[DFT (LDA)] SnGe2Si (space group Cm), Cm order with 62% unlike pairs: atomic volume = 23.8 Å3/atom
[DFT (PBEsol)] Pd3Rb2Se4 (space group No. 70): atomic volume = 26.3 Å3/atom
[LAK] LaYAl2O6 (space group R32), -1% biaxial strain in the (0001) plane: atomic volume = 10.6 Å3/atom
[CHGNet 0.3.0 (machine-learned potential)] Cu3InO2 (space group No. 166): atomic volume = 14.8 Å3/atom
[PET-OMAD-S (machine-learned potential)] Ga5AlN6 (space group No. 8): atomic volume = 11.2 Å3/atom
[r2SCAN+rVV10] ZnSnO3 (space group R3m): atomic volume = 11.7 Å3/atom
[PET-MAD-S 1.6 (machine-learned potential)] In2Sc2YN5 (space group No. 160), -1.5% isotropic strain within the (0001) plane: atomic volume = 12.2 Å3/atom
[PBEsol+U] TiHfPb2O6 (space group No. 99), +1.5% isotropic strain within the (100) plane: atomic volume = 13.7 Å3/atom
[PET-OMat-S (machine-learned potential)] SmO (space group No. 194), under 12 GPa: atomic volume = 16.6 Å3/atom [experimental value: SmO (Fm-3m) at ambient pressure: volume 15.52 Å³/atom (diffraction)]
[rigid-ion Morse (force field)] ZrGeO4 (space group Pmn21): atomic volume = 11.1 Å3/atom [experimental value: ZrGeO4 (I41/a): volume 10.41 Å³/atom (diffraction)]
[GFN1-xTB (tight binding)] ordered W0.5Mo0.5S2 (space group No. 12): atomic volume = 17.3 Å3/atom
[DFT (PBEsol)] AgCoSi2 (space group No. 31), under 6 GPa: atomic volume = 13.2 Å3/atom
[DFT (PBE)] Ti2CdMgO6 (space group No. 146), +2.4% [1-100] uniaxial strain: atomic volume = 11.4 Å3/atom
[DFT (LDA)] ordered W0.2Mo0.8 (space group No. 87): atomic volume = 15.1 Å3/atom
[DFT (PBEsol)] phi-In2Ag, +3.6% isotropic strain within the (100) plane: atomic volume = 22.2 Å3/atom [experimental value: unstrained In2Ag (I4/mcm): volume 22.17 Å³/atom (diffraction)]
[PBE+D3(BJ)] Se (space group P3121): atomic volume = 24.4 Å3/atom [experimental value: volume 26.10 Å³/atom (diffraction)]
[SCAN] K2PdCl4 (space group P4/mmm), +0.75% biaxial strain in the (001) plane: atomic volume = 29.0 Å3/atom [experimental value: unstrained K2PdCl4 (P4/mmm): volume 28.77 Å³/atom (diffraction)]
[DFT (PBEsol)] Ga2NSb (space group P-4m2): atomic volume = 18.4 Å3/atom
[DFT (PBE)] Zn2Co15Sm2 (space group No. 166): atomic volume = 13.1 Å3/atom
[DFT (PBE)] Ag2Si2O5 (space group P2): atomic volume = 15.1 Å3/atom
[DFT (LDA)] BiSb3Se2Te4 (space group No. 160): atomic volume = 29.7 Å3/atom
[DFT (PBEsol)] Mo5B6 (space group No. 65), +1% isotropic strain within the (010) plane: atomic volume = 9.8 Å3/atom
[DFT (PBEsol)] Zn3Cd5SSe7 (space group No. 160): atomic volume = 25.5 Å3/atom
[MACE-MPA-0 (machine-learned potential)] MoHfN2 (space group No. 187), -1% [1-100] uniaxial strain: atomic volume = 11.0 Å3/atom
[GFN1-xTB (tight binding)] Al2Ga2SbPAs2 (space group No. 40): atomic volume = 23.5 Å3/atom
[PET-OMat-S (machine-learned potential)] IrTi3Si4 (space group No. 6): atomic volume = 14.5 Å3/atom
[DFT (PBE)] PbSnSr6O2 (space group No. 123), P4/mmm ordered phase, 33% dissimilar pairs: atomic volume = 27.9 Å3/atom
[WC] cubic ScN: atomic volume = 11.1 Å3/atom [experimental value: volume 10.94 Å³/atom (diffraction)]
[DFT (PBE)] W5TaN6 (space group No. 6): atomic volume = 10.5 Å3/atom
[PET-MAD-S 1.6 (machine-learned potential)] Zn4MgHf (space group No. 51), +0.75% isotropic strain within the (001) plane: atomic volume = 16.2 Å3/atom
[DFT (LDA)] Sn2C3Si3 (space group No. 8): atomic volume = 14.7 Å3/atom
[DFT (LDA)] In2GaP3 (space group Cm), -1.5% biaxial strain in the (001) plane: atomic volume = 22.5 Å3/atom